Calculated properties

We ran DFT-PBEsol on SSc₄W₃ (Cmmm) and found that its atomic volume is 18.5 Å^3/atom. We ran vdW-DF-C09 on As₃N₅ (C2/c) and found that its hole effective mass m_h* harmonically averaged over directions is 1.033 m_e. We ran DFT-PBEsol on Fe₂SiZn (P4/mmm) and found that its DOS near E_F (about ±0.2 eV) is 0.901 states/eV per atom, its average electron speed at the Fermi level is 2.805 10⁵ m/s, its spin polarisation in the vicinity of the Fermi level is -66.30 %, its shear modulus (VRH average) is 105.2 GPa, its Hill-averaged Young's modulus is 269.6 GPa and its C11 is 302.7 GPa. When Cs2NiF4 (I4/mmm) is calculated with WC, the magnetic moment per atom is 0.00 μB/atom. When β′-RuTa is calculated with DFT (r2SCAN), the unit-cell parameter a is 3.049 Å, the lattice parameter c is 3.397 Å, the mass per unit volume is 14.83 g/cm3, the average distance from each atom to its closest neighbor is 2.744 Å, the minimum distance from Ru to its nearest neighbors is 2.744 Å and the maximum distance from Ru to its first-shell neighbors is 3.397 Å. In experiments on it, a = 3.155, c = 3.206 Å (diffraction) and the density is 14.83 g/cm³ (L1_0). We ran optB88-vdW on Ag₂CoLa₄ (C2/m) (P = 6 GPa) and found that its DOS near E_F (about ±0.2 eV) is 0.922 states/eV per atom. When Ge₅Se₁₂Sn (C2) (uniaxially strained by +2% along [100]) is calculated with DFT-PBEsol, the atomic volume is 29.6 Å^3/atom. When CdPb₄SeTe₄ (Imm2) is calculated with r2SCAN+rVV10, the atomic volume is 32.7 Å^3/atom. We ran hybrid DFT (HSE06) on Ba3TiO5 (P-43m) and found that its calculated E_g is 3.65 eV. We ran PET-MAD-S 1.6 (machine-learned potential) on Ag2CdSiSTe3 (Cm) (Cm order with 50% unlike pairs) and found that its compression modulus is 43 GPa. We ran DFT-PBEsol on F₆HgMgNa₂ (R3) (R3 configuration, 77% heteroatomic pairs) (remark: doubtful) and found that its hole effective mass m_h* harmonically averaged over directions is 5.141 m_e. When AgAuGe₄P₄ (P2/c) is calculated with PET-OMat-S (machine-learned potential), the lowest zone-center optical phonon frequency (negative if imaginary) is 23.42 cm-1. When Al₃LaPd₂RhY₂ (Amm2) (uniaxially strained by +1.5% along [001]) is calculated with DFT-PBEsol, the atomic volume is 19.8 Å^3/atom. We ran DFT (r2SCAN) on BSn₃Zr₅ (P6₃/mcm) (uniaxially strained by +0.5% along [1-100]) and found that its DOS near E_F (about ±0.4 eV) is 0.550 states/eV per atom, its total energy per atom referenced to zero strain is 0.321 meV/atom and its σ_uniaxial (tensile > 0) is 1.014 GPa. We ran MS2 on Cd3SnS2Se2 (Pmm2) and found that its DOS near E_F (about ±0.2 eV) is 0.118 states/eV per atom. When MnAs2O6 (P-31m) is calculated with DFT (r2SCAN), the largest local magnetic moment (spin contribution) is 4.590 μB.